First-principles data

## Hg2Zn3S3Te2 (R3m)
HISS results
mean atomic volume: 25 Å³/atom

## B1 indium(III) arsenide, -2% (001) biaxial strain
HISS results
mean atomic volume: 22 Å³/atom
experiment: unstrained InAs (F-43m): volume 27.79 Å³/atom (diffraction)

## HfPdAgCd (F-43m, no. 216)
HSE results
remark: without LO-TO splitting
ω_max(Γ): 150 cm⁻¹

## Mg2SnSiN4 (I-42m), -1.5% uniaxial strain along [100]
GGA-PBEsol results
strain energy: 0.831 meV per atom
uniaxial stress (+ tensile, − compressive): -1.424 GPa

## hafnium germanate (C222_1, no. 20)
vdW-DF-cx results
remark: doubtful
directionally averaged hole effective mass (harmonic mean): 2.671 mₑ

## titania (P3_221, no. 154)
evGW0@PBEsol results
theoretical Eg: 6.5 eV
experiment: TiO2 (anatase, I41/amd): band gap 3.2 eV

## Se4O9 (R-3, no. 148), -1% (0001) biaxial strain
MACE-MPA-0+D3(BJ) (machine-learned potential) results
mean atomic volume: 13 Å³/atom

## LaFe2In2B (P4/mmm, no. 123)
PET-OMat-S (machine-learned potential) results
stiffness matrix element C44: 76.95 GPa
ν (Hill average): 0.203
isotropic aggregate VP: 4.790 km s⁻¹
speed of sound (shear waves, polycrystal): 2.924 km s⁻¹
Debye temperature from elastic constants: 369.6 K